Simulation summary

Ba10NiTi8NbO30 in I4/mmm
functional: r2SCAN+U
volume: 13 Å³ per atom

BaAu2BiSb in P21/m, no. 11
functional: r2SCAN+rVV10
volume: 27 Å³ per atom

Cd4GeS6 in Cc
functional: DFT-r2SCAN
volume: 24 Å³ per atom
experiment: volume 23.09 Å³/atom (diffraction)

YMg14Zr in P-6m2, no. 187
functional: DFT-r2SCAN
volume: 23 Å³ per atom

ScTi3S6 in P-1, no. 2
functional: DFT-r2SCAN
volume: 19 Å³ per atom

ZnInSnCl5 in C2/c, no. 15
functional: r2SCAN+rVV10
volume: 29 Å³ per atom

CsLiFeCl4 in P-1, no. 2
functional: r2SCAN+U+rVV10
volume: 25 Å³ per atom

RbKNbBr6 in P-31c
functional: r2SCAN+rVV10
volume: 37 Å³ per atom

CaY2P in R-3m
functional: r2SCAN+rVV10
volume: 32 Å³ per atom

Na4Tl3AgO8 in C2/m, no. 12
functional: DFT-r2SCAN
volume: 13 Å³ per atom

CrPd12Au3 in P4/mmm, no. 123
functional: DFT-r2SCAN
volume: 15 Å³ per atom

CrBrCl2 in C2/m, no. 12
functional: r2SCAN+U+rVV10
volume: 24 Å³ per atom

CoPt3 in Cmmm, no. 65
functional: DFT-r2SCAN
volume: 15 Å³ per atom
experiment: CoPt3 (Pm-3m): volume 14.06 Å³/atom (diffraction)

MnPd2Ag in P4/mmm, no. 123
functional: DFT-r2SCAN
volume: 15 Å³ per atom

SrZn6Al4 in P-6m2, no. 187
functional: DFT-r2SCAN
volume: 18 Å³ per atom

Hf2InB2 in Cmmm, no. 65
functional: DFT-r2SCAN
volume: 15 Å³ per atom